Calculated properties

Crystal, Space group, Method, Volume [Å^3/atom], measured
rhombohedral CFeO₆RbSe, "R3, No. 146", r²SCAN+U+rVV10, 13.9, -
tetragonal Ge₄In₂Ir₄Sr, "I4̄2m, No. 121", HSE06 hybrid DFT, 19.1, -
Ti5GeC2N2, R-3m, r2SCAN meta-GGA, 11.2, -
MnP-type NiSi, Pnma, r2SCAN meta-GGA, 11.9, volume = 12.10 Å³/atom (diffraction)
CoIr2B2, R-3m, r2SCAN meta-GGA, 10.6, -
trigonal As₂Cd₂Sr, "P3̄m1, No. 164", r2SCAN meta-GGA, 25.9, -
CdGaSbTe, R3m, r²SCAN+rVV10, 31.3, -
cubic BLaLiPd₆, "F4̄3m, No. 216", r2SCAN meta-GGA, 15.7, -
orthorhombic LaNO₃Rb₂Th, "Pbcm, No. 57", r²SCAN+rVV10, 19.7, -
tetragonal As₄CdGa₂Sn, "I4̄2m, No. 121", HSE06+D3, 24.5, -
La5Si3O13, P63/m, r2SCAN meta-GGA, 14.2, -
trigonal WSeS (tungsten sulfide selenide), "P3̄m1, No. 164", r²SCAN+rVV10, 19.4, -